Calculated properties

[BLYP] hexagonal Pd2Ge [P-62m, No. 189]: V/N = 16.5 A^3/atom
[optB88-vdW] Zr2SnC MAX phase [P63/mmc]: elastic stiffness c33 = 237 GPa, elastic stiffness c44 = 90.0 GPa, elastic stiffness c66 = 79.4 GPa
[CAM-B3LYP] ZnSc2S4 thiospinel, geometry optimized with r2SCAN: calculated minimum vertical gap between the valence and conduction bands = 4.27 eV [measured: optical gap 2.1 eV (spinel, optical absorption)]
[PBEsol] SrHI3O9 [P21/c]: calculated band gap E_g = 3.03 eV
[r²SCAN+D3] Th3P4-type Hf3N4: V/N = 10.7 A^3/atom [measured: volume 10.75 Å³/atom (diffraction)]
[B3LYP] Mn2SiO4 olivine: V/N = 11.9 A^3/atom [measured: volume 11.61 Å³/atom (diffraction)]
[HSEsol] orthoferrite YbFeO3 (remark: in its own antiferromagnetic order): net magnetization = 0.00 μ_B/atom [measured: saturation moment per atom 0.009 μB (orthoferrite, in a saturating field, weak ferromagnetic moment of canted antiferromagnet)]
[LDA] LaPO4 [P21/c]: bulk modulus = 127 GPa [measured: bulk modulus 99 GPa (monazite)]
[optB86b-vdW] rock-salt VN [Fm-3m]: bulk modulus = 331 GPa [measured: VN (Fm-3m): bulk modulus 268 GPa (single crystal, film, Voigt-Reuss-Hill average of measured single-crystal elastic constants)]
[B3LYP] orthorhombic LaNi12B6 [Cmc2_1, No. 36]: V/N = 10.5 A^3/atom [measured: volume 10.37 Å³/atom (diffraction)]
[LAK] orthorhombic Ca2CuO3 [Immm, No. 71]: spin moment at the Cu site = 0.56 μB [measured: ordered moment 0.09 μB (quasi one-dimensional corner-sharing Cu-O chain structure, single crystal, for Cu, zero-field muon spin relaxation)]
[vdW-DF2] cubic HfRh3 [Pm-3m, No. 221]: formation enthalpy = -0.74 eV per atom
[revPBE+D3] gurimite (Ba3V2O8): formation enthalpy = -2.84 eV per atom
[B3LYP] orthorhombic CsOH [Cmc2_1, No. 36]: formation enthalpy = -1.35 eV per atom [measured: CsOH (Cmcm): formation enthalpy -406.7 kJ/mol (298 K)]
[LAK] trigonal Pb5Ge3O11 [P3, No. 143]: calculated band gap E_g = 2.74 eV [measured: band gap 3.2 eV (single crystal, approximate)]
[r2SCAN] K3Cr2P3S12 [P21/c]: V/N = 27.3 A^3/atom [measured: volume 26.15 Å³/atom (diffraction)]
[PBE0] AlSb [F-43m]: V/N = 29.3 A^3/atom [measured: volume 28.86 Å³/atom (diffraction)]
[PBEsol] monoclinic TaNi3: unit cell dimension a = 4.487 angstrom, lattice parameter b = 5.058 angstrom, unit-cell parameter c = 8.537 angstrom, unit cell parameter beta = 100.84 degrees [measured: a = 4.532, b = 5.125, c = 8.632 Å (quoted cell, on the paper's own axes)]
[LDA] orthorhombic TbMnO3: unit cell dimension a = 5.696 angstrom, lattice parameter b = 7.244 angstrom, unit-cell parameter c = 5.130 angstrom [measured: a = 5.3, b = 5.853, c = 7.399 Å (orthorhombic perovskite, single crystal, Pbnm setting, single-crystal X-ray diffraction, on the paper's own axes)]
[revPBE+D3] tetragonal Mn2Sb [P4/nmm, No. 129]: formation enthalpy = -0.04 eV per atom [measured: formation enthalpy -7.8 kcal/mol (298 K)]
[PBEsol] 1T-VSe2: elastic stiffness c33 = 27.9 GPa, elastic stiffness c44 = 14.2 GPa, elastic stiffness c66 = 57.7 GPa
[B3LYP] γ-Ge3N4 [Fd-3m]: G_iso = 174 GPa, Young's modulus (isotropic average) = 418 GPa, polycrystalline Poisson's ratio ν = 0.198, elastic stiffness c11 = 378 GPa, elastic stiffness c12 = 157 GPa, elastic stiffness c13 = 157 GPa [measured: shear modulus 188 GPa (laser ultrasonics)]
[vdW-DF2] A15 Nb3Ge [Pm-3n]: longitudinal sound velocity = 5.13 km/s, shear-wave speed = 2.35 km/s, Debye temperature = 299 K [measured: longitudinal speed of sound 5.78 km/s (300 K), transverse speed of sound 2.9 km/s (300 K), Debye temperature 304 K (A15, calorimetric, low-temperature specific heat)]
[OFR2] MoF5 [C2/m]: calculated band gap E_g = 0.56 eV
[PBE] monoclinic Tl2BiP2S7 [C2/c, No. 15]: formation enthalpy = -0.39 eV per atom
[RPBE, under hydrostatic pressure] orthorhombic GdFeO3: bulk modulus = 151 GPa [measured: bulk modulus 182.9 GPa (orthorhombic perovskite, single crystal, high-pressure single-crystal X-ray diffraction)]
[MS2] Si-I: elastic stiffness c33 = 173 GPa, elastic stiffness c44 = 85.5 GPa, elastic stiffness c66 = 85.5 GPa [measured: C33 166.1 GPa (single crystal, sample axes, axes 1 and 2 not cube axes, laser ultrasonics group velocity), C44 79.6 GPa (diamond, single crystal, pure)]
[PBEsol] orthorhombic perovskite SrZrO3 [Pnma, No. 62]: unit cell dimension a = 5.816 angstrom, lattice parameter b = 8.165 angstrom, unit-cell parameter c = 5.760 angstrom [measured: a = 5.817, b = 8.205, c = 5.796 Å (quoted experiment, on the paper's own axes)]
[r²SCAN0] Fe2B2O5 [P-1], on the r2SCAN+U structure: calculated minimum vertical gap between the valence and conduction bands = 4.99 eV [measured: band gap 3.6 eV (absorption edge from diffuse reflectance)]
[revPBE+D3] ilmenite-type CoTiO3 (remark: D3 may have made this false): highest zone-centre mode frequency (LO/TO splitting included) = 678 cm-1
[rev-vdW-DF2] titanite (CaTiSiO5) [C2/c, No. 15]: V/N = 11.6 A^3/atom [measured: volume 11.45 Å³/atom (diffraction)]
[r²SCAN0] tetragonal ordered Ba0.9Sr0.1TiO3 [P4, No. 75]: formation enthalpy = -3.46 eV per atom